Calculated properties

Task: estimate the LAK result for HfCe<sub>2</sub>O<sub>6</sub> in #164 (-3% uniaxial strain along [0001], other dimensions held) (remark: doubtful).
Answer: mean electron effective mass 4.36 electron masses

Q: What does r2SCAN give for AgLiRbF<sub>6</sub> in #163?
A: The volume is 16 Å³ per atom.

Task: estimate the WC result for W<sub>3</sub>NbSe<sub>8</sub> in #44 (remark: doubtful: it includes the strain energy of another functional's geometry).
Answer: formation energy -0.6 eV per atom

Q: What does HSE06 give for Pd<sub>3</sub>Sc<sub>4</sub> in #166?
A: The bulk modulus is 95 GPa.

Q: What does HSE06 give for CsScSe2 in C2/c?
A: The computed smallest direct gap is 3.110 eV and the hole mass (harmonic mean over directions) is 1.409 m_e.

Task: estimate the PBEsol result for L10 NiFe in #123 (-1.2% uniaxial strain along [001]).
Answer: net magnetic moment 1.6 μB per atom
When unstrained Fe0.5Ni0.5 (alloy, Fm-3m) is measured, the saturation moment per atom is 1.65 μB (magnetisation).

Task: estimate the PBEsol result for GaYCO in #166.
Answer: hole mass (harmonic mean over directions) 0.291 m_e, shear modulus (Hill average) 98.48 GPa, Young's modulus (Hill average) 244.2 GPa, elastic constant C11 310.5 GPa and elastic constant C12 76.87 GPa

Task: estimate the PBEsol result for Mg2TaS3 in P-3m1.
Answer: density of states within about 0.2 eV of the Fermi level 0.260 states/eV per atom, shear modulus (Hill average) 56.79 GPa, Young's modulus (Hill average) 144.9 GPa, elastic constant C11 179.2 GPa, elastic constant C12 59.96 GPa and elastic constant C13 81.88 GPa

Task: estimate the PBEsol result for AlZn<sub>2</sub>LiO<sub>4</sub> in #121.
Answer: density 4.335 g/cm³, mean distance to the nearest neighbour 1.853 Å, lattice constant a 4.494 Å, lattice constant c 8.673 Å and mean distance from the Al site to its 4 nearest neighbours 1.779 Å

Q: What does r2SCAN give for CrMo<sub>5</sub> in #12 (+1% uniaxial strain along [010])?
A: The lattice constant a is 9.797 Å, the lattice constant b is 3.142 Å, the lattice constant c is 6.200 Å, the density is 9.749 g/cm³, the mean distance to the nearest neighbour is 2.674 Å and the shortest distance from Cr to its first shell of neighbours is 2.664 Å.

Q: What does HSE06 give for Al<sub>2</sub>CoRh<sub>2</sub> in #139 (remark: doubtful: the cell isn't fully relaxed)?
A: The computed band gap is 0.0 eV.

Task: estimate the PBEsol result for CoBaC<sub>2</sub>O<sub>6</sub> in #166 (spins alternating (10-10) planes).
Answer: largest spin moment on one atom 2.519 μB and energy relative to the ferromagnetic start -52.58 meV per Co atom

Task: estimate the r2SCAN result for Bi<sub>10</sub>NbTiLa<sub>6</sub> in #162 (-1% biaxial strain in the (0001) plane).
Answer: density of states within about 0.4 eV of the Fermi level 0.492 states/eV per atom

Task: estimate the LDA result for Ga<sub>2</sub>MnPO<sub>8</sub> in #65.
Answer: density of states within about 0.4 eV of the Fermi level 0.331 states/eV per atom, spin polarisation near the Fermi level 52.58 % and largest spin moment on one atom 2.210 μB

Task: estimate the OFR2 result for arsenic monoxide (AsO) in #36 (at 4.5 GPa).
Answer: density of states within about 0.4 eV of the Fermi level 0.229 states/eV per atom

Q: What does rev-vdW-DF2 give for ordered Sn<sub>0.75</sub>Si<sub>0.25</sub>SSe in #10 (-0.75% biaxial strain in the (100) plane)?
A: The volume is 24 Å³ per atom.

Q: What does HSE06 give for BiAuBa in #194?
A: The volume is 33 Å³ per atom.
Experiment gives it a volume of 31.84 Å³/atom (diffraction).

Q: What does LDA give for Bi2Te3-type In2Te3 in R-3m (at 0.5 GPa)?
A: The computed band gap is 0.0 eV.
Experimentally, In2Te3 (F-43m) at ambient pressure has a band gap of 1.0 eV (298 K).

Q: What does r²SCAN0 give for Ga<sub>2</sub>Al<sub>4</sub>AsBi<sub>5</sub> in #156 (+2% biaxial strain in the (11-20) plane) (remark: doubtful)?
A: The computed band gap is 0.5 eV.

Task: estimate the PBEsol result for C15 Rh<sub>2</sub>Eu (-3.6% biaxial strain in the (001) plane).
Answer: net magnetic moment 2.1 μB per atom

Q: What does TASK give for AgNa4Cl5 in Immm (on the lattice of KNa4Cl5)?
A: The computed smallest direct gap is 4.884 eV.

Task: estimate the PET-OMAD-S (machine-learned potential) result for HgZrS<sub>2</sub> in #166.
Answer: elastic constant C44 4.60 GPa and Poisson's ratio (Hill average) 0.247

Q: What does PBEsol give for Hf4PtPd in P4/mmm?
A: The density of states within about 0.2 eV of the Fermi level is 0.527 states/eV per atom.

Q: What does HISS give for ScNi in #221?
A: The computed band gap is 0.0 eV.